{"formula": "monoclinic MgCdSSe", "sg": "No. 6", "xc": "r²SCAN", "directionally averaged hole effective mass (harmonic mean) [m_e]": 0.515, "highest phonon frequency at q = 0 for the cell used in the calculation [cm⁻¹]": 331.6}
{"formula": "rock-salt ZnO", "sg": "Fm-3m", "xc": "PET-OMat-S (machine-learned potential)", "V/N [Å^3/atom]": 10.2, "lab value": "ZnO (P63mc): volume 11.90 Å³/atom (298 K, diffraction)"}
{"formula": "triclinic PbMg2GePAs3", "sg": "No. 1", "xc": "GGA-PBEsol", "effective mass of electrons [m_e]": 0.05}
{"formula": "tetragonal RhTiHf2", "sg": "No. 123", "xc": "GGA-PBEsol", "electronic density of states near the Fermi level (within about 0.2 eV) [states/eV per atom]": 1.256, "Fermi-surface average of vF [10⁵ m/s]": 2.732, "arithmetic mean of the Voigt and Reuss shear moduli [GPa]": 57.09, "modulus of elasticity (Hill average) [GPa]": 151.5, "C11 [GPa]": 210.5, "C12 [GPa]": 122.8}
{"formula": "rhombohedral Pb3Sn2SeTe4", "sg": "No. 160", "xc": "optB86b-vdW", "calculated band gap [eV]": 0.45}
{"formula": "PtGe2", "sg": "Pnnm", "xc": "GGA-PBEsol", "V/N [Å^3/atom]": 17.4, "lab value": "volume 17.39 Å³/atom (diffraction)"}
{"formula": "rhombohedral Cu3VY2", "sg": "No. 166", "xc": "HSE", "net magnetic moment μ [μ_B/atom]": 0.70}
{"formula": "tetragonal AlAg2Cu2", "sg": "No. 139", "xc": "GGA-PBEsol", "bulk elastic modulus [GPa]": 132}
{"formula": "hexagonal Al2In3Ta3", "sg": "No. 189", "xc": "LDA (VWN)", "electronic density of states near the Fermi level (within about 0.2 eV) [states/eV per atom]": 0.518}
{"formula": "cubic TiRu2Ta", "sg": "No. 225", "xc": "BEEF-vdW", "formation energy from the elements [eV per atom]": -0.54}
{"formula": "orthorhombic B2NP", "sg": "No. 31", "xc": "PET-OMat-S (machine-learned potential)", "Debye temperature from elastic wave velocities [K]": 1240}
{"formula": "CuAu-ordered CuAlSe2", "sg": "P-4m2", "xc": "rev-vdW-DF2", "remark": "doubtful: it includes the strain energy of another functional's geometry", "energy relative to the I-42d phase [meV/atom]": 89.17}
{"formula": "monoclinic TiSnO3", "sg": "No. 11", "xc": "PET-MAD-S 1.6 (machine-learned potential)", "V/N [Å^3/atom]": 14.6}
{"formula": "BeZnS2", "sg": "Cm", "xc": "HLE17", "effective mass of electrons [m_e]": 0.33}
{"formula": "orthorhombic Mo3W", "sg": "No. 71", "xc": "DFT-LDA", "electronic density of states near the Fermi level (within about 0.2 eV) [states/eV per atom]": 0.576, "Fermi-surface average of vF [10⁵ m/s]": 7.124}
{"formula": "tetragonal SiP (silicon monophosphide)", "sg": "No. 107", "xc": "HSE", "V/N [Å^3/atom]": 15.8, "lab value": "SiP (Cmc21): volume 20.64 Å³/atom (293 K, diffraction)"}
{"formula": "orthorhombic PtRuMoTa", "sg": "No. 47", "xc": "HSE12s+SOC", "calculated band gap [eV]": 0.00}
{"formula": "MgO", "sg": "R3m", "xc": "vdW-DF-C09", "V/N [Å^3/atom]": 12.2, "lab value": "MgO (Fm-3m): volume 9.34 Å³/atom (296 K, diffraction)"}
{"formula": "orthorhombic Al4GaSbAs4", "sg": "No. 44", "case": "P = 6 GPa", "xc": "r2SCAN+D4", "remark": "doubtful", "mean high-frequency relative permittivity": 8.921, "static refractive index n(0) averaged over directions": 2.987}
{"formula": "ScAlN2", "sg": "P4/nmm", "xc": "HSE", "calculated band gap [eV]": 1.29}
{"formula": "YRh2Ga3", "sg": "P6/mmm", "xc": "GGA-PBEsol", "C33 [GPa]": 292.1, "C44 [GPa]": 57.37, "direction-averaged Drude plasma frequency [eV]": 4.340, "intraband plasma frequency ωp (E ∥ ab) [eV]": 3.513, "c-axis Drude plasma frequency [eV]": 5.642, "direction-averaged ρλ [10⁻¹⁶ Ω m²]": 13.13}
{"formula": "hexagonal AlRbPH", "sg": "No. 186", "case": "(0001) biaxial strain, ε = -1.5%", "xc": "GGA-PBEsol", "remark": "without LO-TO splitting", "highest-frequency Γ mode without LO–TO splitting [cm⁻¹]": 1662}
{"formula": "Hf2RuCu", "sg": "Fm-3m", "case": "-1.6% uniaxial strain along [110]", "xc": "r²SCAN", "V/N [Å^3/atom]": 16.8}
{"formula": "orthorhombic SnPd4", "sg": "No. 65", "xc": "GGA-PBEsol", "electronic density of states near the Fermi level (within about 0.2 eV) [states/eV per atom]": 0.517, "arithmetic mean of the Voigt and Reuss shear moduli [GPa]": 43.14, "modulus of elasticity (Hill average) [GPa]": 118.6, "Voigt-Reuss-Hill Poisson ratio ν_VRH": 0.374, "longitudinal sound velocity vl (polycrystalline) [km s⁻¹]": 4.494, "speed of sound (shear waves, polycrystal) [km s⁻¹]": 2.015}
{"formula": "orthorhombic In5P4As", "sg": "No. 44", "xc": "GFN1-xTB (tight binding)", "V/N [Å^3/atom]": 26.9}
{"formula": "triclinic Ta2Cs2TeSSe4", "sg": "No. 1", "case": "lattice parameters set to Cs2V2TeSSe4 values", "xc": "r2SCAN-L", "electronic density of states near the Fermi level (within about 0.2 eV) [states/eV per atom]": 0.201}
{"formula": "chalcopyrite zinc germanium diarsenide", "sg": "No. 122", "case": "ε_[100] = -2%, uniaxial", "xc": "HSE", "remark": "without LO-TO splitting", "highest-frequency Γ mode without LO–TO splitting [cm⁻¹]": 280, "lab value": "unstrained ZnGeAs2 (I-42d): highest zone-centre phonon 276 cm⁻¹ (room-temperature micro-Raman)"}
{"formula": "trigonal SnVS2Se2", "sg": "No. 164", "xc": "rVV10+SOC", "electronic density of states near the Fermi level (within about 0.2 eV) [states/eV per atom]": 0.328, "maximum atom-resolved spin moment [Bohr magnetons]": 1.218, "largest magnitude of the atomic orbital moment μL [Bohr magnetons]": 0.017}
{"formula": "trigonal In6P5Sb", "sg": "No. 156", "xc": "rev-vdW-DF2", "remark": "doubtful: it includes the strain energy of another functional's geometry", "formation energy from the elements [eV per atom]": -0.13}
{"formula": "cubic InNb6V", "sg": "No. 200", "xc": "GGA-PBEsol", "calculated band gap [eV]": 0.00}
{"formula": "cubic FeZrSr2O6", "sg": "No. 225", "xc": "r²SCAN", "remark": "without LO-TO splitting", "highest-frequency Γ mode without LO–TO splitting [cm⁻¹]": 799}
{"formula": "hexagonal LiAgNaSb", "sg": "No. 186", "case": "(0001) biaxial strain, ε = -0.5%", "xc": "r²SCAN", "remark": "without LO-TO splitting", "highest-frequency Γ mode without LO–TO splitting [cm⁻¹]": 336}